Compound; Symmetry; System; Functional; Remark; Result; measured
L12 Rh3V; -; Sb_Rh center, 1 out of 24; HSE06 hybrid DFT; -; substitution energy -0.06 eV; -
AsSeCl; C2/m; -; r²SCAN+D3(BJ); -; volume 24.6 Å³ per atom; -
orthorhombic Co2Ga5Sr; Immm, no. 71; Co_Ga^× center (8-fold site), 32-site supercell; GGA-PBEsol; -; "average outward breathing displacement of the defect's nearest neighbours -0.080 angstrom; maximum host-atom displacement 0.201 angstrom"; -
triclinic HO4RbSe; P1, no. 1; F_O center (site 5 of 12), doped with 4.17% fluorine; r²SCAN+D3(BJ); -; "net μ_spin per cell 1 Bohr magnetons; maximum site-projected spin moment 0.234 Bohr magnetons"; -
Li; -; thin film exposing the (0001) face, t ≈ 15 Å, outermost Li atoms replaced with Mg; AM05; -; density of states N(E) averaged over approximately EF ± 0.2 eV 0.519 states/eV per atom; -
(11-20)-oriented rhombohedral Cd3Mg2S4Te surface; R3m, no. 160; 4.2-Å-thick slab; optB88-vdW; -; computed VBM–CBM gap 2.52 eV; -
(110)-oriented tetragonal CoFe2 surface; I4/mmm, no. 139; 7.9-Å-thick slab; HSE06 hybrid DFT; doubtful: the cells may be in different spin or electronic states, so their differences needn't come from the stated change; "density of states N(E) averaged over approximately EF ± 0.2 eV 0.339 states/eV per atom; electron spin polarization in an energy window around EF -26.52 %; maximum site-projected spin moment 3.266 Bohr magnetons"; -
(001)-oriented monoclinic C3Mo2V2 surface; C2/m, no. 12; 5.1-Å-thick slab; r2SCAN meta-GGA; -; "mean distance to the closest neighbouring atom 2.004 angstrom; film thickness t from the outermost nuclear positions 3.421 angstrom; closest atom–atom distance 1.954 angstrom"; -
monoclinic AsS; C2/m, no. 12; -; SCAN+rVV10; doubtful: it relaxed to a cell whose proportions differ from the given one's by over 8%; volume 24.4 Å³ per atom; AsS (P21/c): volume = 24.95 Å³/atom (293 K, diffraction)
(010)-oriented triclinic Bi2Br7Rb surface; P-1, no. 2; 9.1-Å-thick slab; HISS; doubtful: it includes the strain energy of another functional's geometry; surface energy γ 0.03 J m-2; -
(100)-oriented orthorhombic O4Ti2V surface; Fdd2, no. 43; 4.7-Å-thick slab; HSE06 hybrid DFT; -; net spin moment 0.14 μB per atom; -
(11-20)-oriented rhombohedral BeK4P2 surface; R-3m, no. 166; 8.3-Å-thick slab; GGA-PBEsol; -; EA 2.38 eV; -